Computed values

According to MACE-MPA-0 (machine-learned potential), CaFe2PAs [I4mm] has a formation energy of -0.69 eV/atom.

At the PBEsol level, TiNbRu2 [Fm-3m] shows a lowest optical phonon at the zone centre (negative if imaginary) of 178.5 cm⁻¹.

At the PBEsol level, ordered PbS0.2Te0.8 [I4/mmm, #139] (under biaxial strain of -1% in the (001) plane) (remark: doubtful: the gap is so narrow that the bands may be inverted) shows a mean electron effective mass of 0.15 m_e.

According to PBEsol, MgCdSn2P4 [I-4] (+3% biaxial strain in the (001) plane) has a hole mass (harmonic mean over directions) of 0.165 m_e, an energy relative to the unstrained cell of 9.736 meV/atom and a mean in-plane stress, positive in tension of 2.054 GPa.

At the HSE06@PBE level, GaAlB2N4 [Cm] (-3% biaxial strain in the (100) plane) shows a calculated smallest direct gap of 5.411 eV.

According to PBEsol, Ta5NbN6 [P-6, #174] (under uniaxial strain of +2.4% in the [11-20] direction, other dimensions fixed) has a density of states within about 0.4 eV of the Fermi level of 0.115 states/eV per atom, an energy relative to the unstrained cell of 10.23 meV/atom and a uniaxial stress, positive in tension of 12.35 GPa.

At the r2SCAN level, Hf2ZrTaO8 [Amm2, #38] (uniaxially strained by -4.5% along [010]) shows a calculated band gap of 0.00 eV.

At the PBE level, sodium indate (NaInO2) [P3m1, #156] (P = 4 GPa) shows a volume of 15.6 Å³/atom.

According to PBE, yttrium monophosphide (YP) [Fm-3m, #225] has a Poisson's ratio (Hill average) of 0.218, a longitudinal speed of sound in a polycrystal of 6.144 km/s, a transverse speed of sound in a polycrystal of 3.688 km/s and an elastic Debye temperature of 428.3 K.

At the SevenNet-l3i5 (machine-learned potential) level, C15 ScAl2 shows a formation energy of -0.51 eV/atom. Experimentally, it has a formation enthalpy of -141.6 kJ/mol (reaction calorimetry).

At the PBEsol level, ordered Ga0.25Al0.75As [Pmm2, #25] shows a density of states within about 0.2 eV of the Fermi level of 0.420 states/eV per atom.

At the PBEsol level, Fe2Ni2O [Cmmm, #65] (uniaxially strained by +1.5% along [001]) shows a lattice constant a of 6.176 Å, a lattice constant b of 6.533 Å, a lattice constant c of 2.634 Å, a density of 7.657 g/cm³, a mean distance to the nearest neighbour of 1.968 Å and a shortest distance from Ni to its first shell of neighbours of 1.914 Å.

According to r2SCAN, TaW [Cmmm, #65] (uniaxially strained by -4.5% along [010]) has a lattice constant a of 3.276 Å, a lattice constant b of 4.407 Å, a lattice constant c of 4.620 Å, a density of 18.16 g/cm³, a mean distance to the nearest neighbour of 2.746 Å and a shortest distance from W to its first shell of neighbours of 2.746 Å.

At the GFN1-xTB (tight binding) level, 4H-germanium [P6_3/mmc, #194] (under biaxial strain of +1.5% in the (10-10) plane) shows a volume of 24.8 Å³/atom. In the lab, unstrained Ge (Fd-3m) shows a volume of 22.64 Å³/atom (298 K, diffraction).

At the PBE level, Cu2TlSe2 [I4/mmm, #139] (+2.4% (100) biaxial strain, out-of-plane dimension fixed) shows a density of states within about 0.2 eV of the Fermi level of 0.495 states/eV per atom, an energy relative to the unstrained cell of 5.739 meV/atom and a mean in-plane stress, positive in tension of 1.697 GPa.

According to PBEsol, Sc2O2Se [I4/mmm, #139] has a lattice constant a of 3.583 Å, a lattice constant c of 11.22 Å, a density of 4.633 g/cm³ and a mean distance to the nearest neighbour of 2.267 Å.

According to SevenNet-l3i5 (machine-learned potential), SnPbZr2O6 [Pmm2] (+0.75% uniaxial strain along [010]) has an energy relative to the unstrained cell of 0.373 meV/atom and a uniaxial stress, positive in tension of 1.057 GPa.

According to LDA, Au3TaS2Te2 [Cmm2, #35] (remark: doubtful) has a mean electronic relative permittivity of 9.548 and a long-wavelength refractive index (mean over directions) of 3.090.

According to PW91, anhydrite III (calcium sulphate) [P6_222, #180] (remark: doubtful: it includes the strain energy of another functional's geometry) has a formation energy of -2.28 eV/atom. Experimentally, it has a formation enthalpy of -2.4326 eV/atom (soluble form α, 298 K).

According to GW (G₀W₀@PBE), hexagonal zinc sulphide has a calculated smallest direct gap of 3.409 eV. Measurements on it find a band gap of 3.91 eV (2H, 2 K, gap at Gamma).

According to SevenNet-0 (machine-learned potential), FePt2Ni9 [Cmmm, #65] (under biaxial strain of +3% in the (001) plane) has an energy relative to the unstrained cell of 8.739 meV/atom and a mean in-plane stress, positive in tension of 3.479 GPa.

According to PET-OMat-S (machine-learned potential), CsCl-type TmZn (remark: without LO-TO splitting) has a highest zone-center phonon frequency of 129 cm-1.

At the r2SCAN level, a sheet of ordered PtS0.5Te0.5 (uniaxial Δa/a_0 = +0.5%, with a the shortest lattice vector) shows a density of states within about 0.2 eV of the Fermi level of 0.523 states/eV per atom.

At the GW (G₀W₀@PBEsol) level, ruthenium diselenide (RuSe2) [Pnnm, #58] (cell parameters taken from FeSe2) shows a calculated band gap of 0.72 eV. Experiment gives unstrained RuSe2 (Pa-3) a band gap of 0.9 eV.

According to PBE, IrPtSi2 [Pmm2, #25] (cell parameters taken from IrNiSi2) has a mean distance to the nearest neighbour of 2.384 Å and a mean distance from the Pt site to its 12 nearest neighbours of 2.676 Å.

At the PET-MAD-S 1.6 (machine-learned potential) level, PbGeSi4 [Imm2, #44] shows a bulk modulus of 69 GPa.

According to WC, Ag2CO3 [C2/c] has a calculated smallest direct gap of 1.567 eV.

At the PET-MAD-S 1.6 (machine-learned potential) level, PZO (PbZrO3) [P4mm, #99] (under biaxial strain of -1% in the (001) plane) shows a volume of 14.5 Å³/atom. As measured, unstrained PbZrO3 (Pbam) has a volume of 14.25 Å³/atom (300 K, diffraction).

At the Stillinger-Weber (force field) level, Cd4HgSe5 [Cm] shows a volume of 27.8 Å³/atom.

At the LDA level, ordered Pb3P0.5As1.5 [R-3m, #166] (remark: doubtful: it includes the strain energy of another functional's geometry) shows a formation energy of 0.20 eV/atom.

At the LDA level, In6PAs4Sb [R3, #146] (uniaxially strained by -0.5% along [1-100]) shows a calculated band gap of 0.00 eV.

At the PET-OMat-S (machine-learned potential) level, Mn2CoPdNi12 [I4/mmm, #139] shows a bulk modulus of 182 GPa.